DFT results

* pseudowollastonite-type SrSiO3, nickel on the silicon site (site 2 of 2), 1 in every 6 substituted: DFT (PBEsol) net spin moment of the cell 4 μB, largest spin moment on one atom 1.909 μB
* tetragonal BiU2N2 (1 0 1) surface [I4/mmm], 7.4-Å-thick slab: DFT-LDA density of states within about 0.2 eV of the Fermi level 2.089 states/eV per atom, spin polarisation near the Fermi level 94.52 %, largest spin moment on one atom 1.277 μB
* tetragonal GaPd2Mg [P4/mmm]: r2SCAN meta-GGA density of states within about 0.4 eV of the Fermi level 0.377 states/eV per atom
* monoclinic Al4N3P [Pm], neutral nitrogen-site vacancy (site 2 of 3), calculated in a cell of 32 atoms: HSE06 hybrid DFT theoretical gap between filled and empty levels 0.000 eV
* ZrSSe [Pmn21], sheet, 2 layers: TASK electron affinity 4.86 eV
* AuHS [Aem2], sheet, 3 layers: r2SCAN meta-GGA electron affinity 2.63 eV
* tetragonal ZnPt2MgSr (1 0 0) surface [I-4m2], 8.3-Å-thick slab: r²SCAN+SOC (remark: doubtful: it includes the strain energy of another functional's geometry) surface energy 1.11 J/m²
* tetragonal Ni2Pd2Co [I4/mmm], neutral palladium-site vacancy, 25-atom host supercell, chemical potentials taken from the elemental phases: r2SCAN meta-GGA defect formation energy 1.50 eV
* rhombohedral SnIn5 [R32]: DFT (PBEsol) lattice constant a 5.711 Å, lattice constant c 16.46 Å
* PdAuBi4 [P21/c], (010) surface, 10.2 Å film: HSE06 hybrid DFT (remark: doubtful: it includes the strain energy of another functional's geometry) surface energy 0.29 J/m²
* hexagonal TeO3 [P6322], niobium on the tellurium site, 1 in every 12 substituted: r²SCAN+D3(BJ)-ATM theoretical widest gap near the Fermi level 1.137 eV, theoretical gap between filled and empty levels 0.000 eV [lab value: undoped TeO3 (VF3-type rhombohedral (phase I, beta-TeO3), R-3c): band gap 3.25 eV (powder)]
* monoclinic GaInAu3Sb [P21/m]: HSE06 hybrid DFT theoretical band gap 0.00 eV
* orthorhombic CuCsS (1 0 0) surface [Cmcm], 10.5-Å-thick slab: HSE06 hybrid DFT ionization potential 2.89 eV
* Pd2NiAu [P4/mmm], (110) surface, 5.9 Å film: r²SCAN+rVV10 net moment 0.42 μB per atom
* ordered YAs0.5Sb0.5, (11-20) surface slab, about 8 Å thick, orientation given in the ordered crystal's axes, with lanthanum in place of the outermost yttrium: r2SCAN meta-GGA density of states within about 0.2 eV of the Fermi level 0.131 states/eV per atom
* monoclinic SnHgAg2S3Te [Cm]: DFT (PBEsol) mean distance from Ag to its 4 nearest neighbours 2.563 Å